Computed values

1. LaAg (Pm-3m, no. 221), on the lattice of LaIn: optB88-vdW calculated band gap 0.00 eV; vs measured: unstrained LaAg (Pm-3m): band gap 0 eV (a metal, no gap)
2. K3TaO8 (I-42m, no. 121): PBE0@PBE calculated band gap 6.39 eV
3. CaGa2Te4 (Cccm, no. 66): DSH calculated band gap 1.26 eV
4. Nb4Si3GeS4 (I-42m, no. 121): PBEsol+DMFT calculated band gap 0.00 eV
5. MgC2 (P42/mnm): B1WC calculated band gap 3.65 eV
6. Ni2AuCd (P4/mmm), +1% uniaxial strain along [100], other dimensions held: PBEsol calculated band gap 0.00 eV
7. Li4BrCl3 (Amm2, no. 38): HSE06 calculated band gap 6.51 eV
8. HgZnSe2 (P-4m2), at 4.5 GPa: HLE17 calculated band gap 0.94 eV
9. Y2O2S (C2/c, no. 15), on the lattice of Bi2O2S: PBE0 calculated band gap 3.87 eV; vs measured: unstrained Y2O2S (P-3m1): band gap 4.6 eV
10. Sc3AlC (Cmmm, no. 65): HSE06 calculated band gap 0.00 eV
11. Sn2HfTe6 (C2/m, no. 12), on the lattice of Sn2TiTe6: optPBE-vdW calculated band gap 0.00 eV
12. Be2ZnCdTe4 (Pm): LDA calculated band gap 1.58 eV